Simulation summary

With PBEsol+D3(BJ), we obtain for C16H20S2 (space group P-1) (at 4 GPa) an average volume per atom of 7.2 Å3/atom.

Calculations on C3S8 (space group P-1) (at 3 GPa) with r2SCAN+rVV10 yield an average volume per atom of 17.8 Å3/atom. In experiments on C3S8 (P-1) at ambient pressure, the volume is 20.98 Å³/atom (diffraction).

With DFT (PBEsol), we obtain for MoNi2Ga (space group P4/mmm) an average volume per atom of 12.3 Å3/atom.

Calculations on WV2C (space group Cmcm) with r2SCAN meta-GGA yield an average volume per atom of 11.3 Å3/atom.

Calculations on Zr2IrNi3Si4 (space group P-4m2) (-0.5% biaxial strain in the (001) plane) with r2SCAN meta-GGA yield an average volume per atom of 13.9 Å3/atom.

With HSE06 hybrid DFT, we obtain for SnSi3O8 (space group C2) an average volume per atom of 16.6 Å3/atom.

Calculations on Mn5Ir4 (space group I4/mmm) (at 12 GPa) with MACE-MPA-0 (machine-learned potential) (remark: not the ground state) yield an average volume per atom of 12.1 Å3/atom.

With r2SCAN meta-GGA, we obtain for BaZn2As2 (space group P-3m1) (-1% biaxial strain in the (0001) plane) an average volume per atom of 23.8 Å3/atom. As measured, unstrained BaZn2As2 (Pnma) has a volume of 23.19 Å³/atom (diffraction).